Simulation summary

| Formula | Space group | Case | experimental value | Functional | Remark | Result |
|---|---|---|---|---|---|---|
| CdS | P-6m2 | - | - | PBEsol+D3(BJ) | doubtful | density of states N(E) averaged over approximately EF ± 0.4 eV 0.194 states/eV per atom |
| ScSe | P-3m1 | - | - | PBE+D3(BJ) | - | lattice parameter along the a axis 3.759 Å; cell length c 21.29 Å; D_calc 4.740 g/cm³; mean NN distance 2.654 Å; minimum distance from Se to its nearest neighbors 2.588 Å; maximum distance from Se to its first-shell neighbors 2.796 Å |
| Cs₂Pb₂Br₅I | Cmmm, orthorhombic | +1.6% (010) biaxial strain | - | DFT (PBEsol) | - | total energy per atom referenced to zero strain 3.171 meV atom⁻¹; mean biaxial stress (tension positive) 0.760 GPa |
| GeSiO₄ | P6₃, hexagonal | ordered P3 structure with 100% unlike-atom pairs | - | DFT (PBE) | - | D_calc 2.677 g/cm³; mean NN distance 1.645 Å |
| AuAg₂Sn | P6̄m2, hexagonal | - | - | MACE-MPA-0 (machine-learned potential) | - | elastic stiffness coefficient c44 13.66 GPa; ν_VRH 0.410; longitudinal sound speed in the polycrystalline material 2.754 km/s; transverse acoustic velocity vT in polycrystalline form 1.077 km/s; elastic-constant Debye temperature TD 133.4 K |
| Ga₂NP | Cm, monoclinic | +1% axial strain in the [001] direction | - | DFT (PBEsol) | - | volume per atom 15.5 Å³/atom |
| TiMoCSn | Pmm2, orthorhombic | - | - | SevenNet-l3i5 (machine-learned potential) | - | volume per atom 17.8 Å³/atom |
| alpha′-Ag₃In | - | - | - | AM05 | doubtful | density of states N(E) averaged over approximately EF ± 0.2 eV 0.297 states/eV per atom |
| CuGaO2 | P3m1 | - | CuGaO2 (R-3m): volume = 11.32 Å³/atom (diffraction) | DFT-LDA | - | volume per atom 11.4 Å³/atom |
| RbMn₂VO₇ | P2/c, monoclinic | - | - | PBE+U | - | volume per atom 12.6 Å³/atom |
| Zn2GaAl3O8 | Cm | -3% uniaxial strain along [001], other dimensions held | - | HSE06@PBE | - | computed energy gap 4.17 eV |
| Rb₅PCl₂ | P4/mmm, tetragonal | - | - | PBE+D3 | - | electron band mass 0.24 m_e |
| Al2AsSb | Pmn21 | -1.5% uniaxial strain along [010] | - | GLLB-SC | - | electron band mass 0.34 m_e |
| Na6AsPO8 | P23 | at 7.5 GPa | - | r2SCAN meta-GGA | doubtful | harmonic average of the effective mass of holes over crystal directions 4.091 m_e |
| Ga₂SeS | P3m1, trigonal | - | - | HSE06@PBE | - | computed energy gap 1.81 eV |
| Gd₂MnGa₈ | P4/mmm, tetragonal | - | - | PBE+U | - | volume per atom 19.1 Å³/atom |
| Cd₂SnS₂Te | Imm2, orthorhombic | - | - | AM05 | - | volume per atom 23.7 Å³/atom |
| PdAuSn₈ | C222, orthorhombic | - | - | PET-OMat-S (machine-learned potential) | without LO-TO splitting | maximum zone-center phonon frequency (no LO-TO splitting) 148 1/cm |
| defect chalcopyrite CdGa₂Se₄ | - | +1.5% (110) biaxial strain | unstrained CdGa2Se4 (I-4): smallest direct gap = 2.41 eV (optical absorption) | DFT (PBEsol) | - | computed min. direct gap 1.275 eV |
| CuSe | P4/nmm, tetragonal | - | - | r2SCAN meta-GGA | - | density of states N(E) averaged over approximately EF ± 0.2 eV 0.674 states/eV per atom; average vF 4.769 10⁵ m/s |
| Co₃Pt | Pm3̄m, cubic | - | - | DFT (PBEsol) | - | B0 236 GPa |
| Cu | Fm-3m | - | volume = 11.81 Å³/atom (diffraction) | GFN1-xTB (tight binding) | - | volume per atom 14.0 Å³/atom |
| Co₂RuO₄ | Imma, orthorhombic | -2% axial strain in the [010] direction | - | DFT (PBE) | - | computed energy gap 0.00 eV |
| W₂S₃Se | P3m1, trigonal | at 3 GPa | - | PBE+D3(BJ) | - | ΔV/V -4.495 % |
| HfSn₃Se₈ | - | 2D sheet, biaxial strain ε∥ = -1% | - | DFT (PBEsol) | doubtful | density of states N(E) averaged over approximately EF ± 0.2 eV 0.100 states/eV per atom |
| YReFe₂Si₂ | Cmmm, orthorhombic | - | - | DFT (PBE) | - | D_calc 8.186 g/cm³; mean NN distance 2.497 Å; lattice parameter along the a axis 5.096 Å; unit-cell parameter b 9.418 Å; cell length c 3.744 Å; mean distance d_avg of the 8 nearest atoms from the Fe site 2.487 Å |
| CuRuCoNi | F4̄3m, cubic | - | - | LDA (VWN) | - | density of states N(E) averaged over approximately EF ± 0.2 eV 1.977 states/eV per atom; average vF 1.207 10⁵ m/s; near-EF spin polarization -7.13 %; maximum site-projected spin moment 1.663 μ_B |
| TaWMo₂N₄ | P3m1, trigonal | -0.5% axial strain in the [0001] direction | - | DFT (PBEsol) | - | mean transverse strain ε_trans 0.130 % |
| TaNbC₂ | P3̄m1, trigonal | - | - | DFT (PBEsol) | without LO-TO splitting | maximum zone-center phonon frequency (no LO-TO splitting) 622 1/cm |
| W₃MoSe₇Te | Cm, monoclinic | - | - | rVV10 | - | minimum distance from Se to its nearest neighbors 2.561 Å; maximum distance from Se to its first-shell neighbors 2.581 Å |
| Mg₂GeSiO₆ | Cc, monoclinic | - | - | HSE06@PBE | - | computed energy gap 5.54 eV |
| SnGe₄SeTe₄ | Cm, monoclinic | - | - | SCAN | - | harmonic average of the effective mass of holes over crystal directions 0.196 m_e |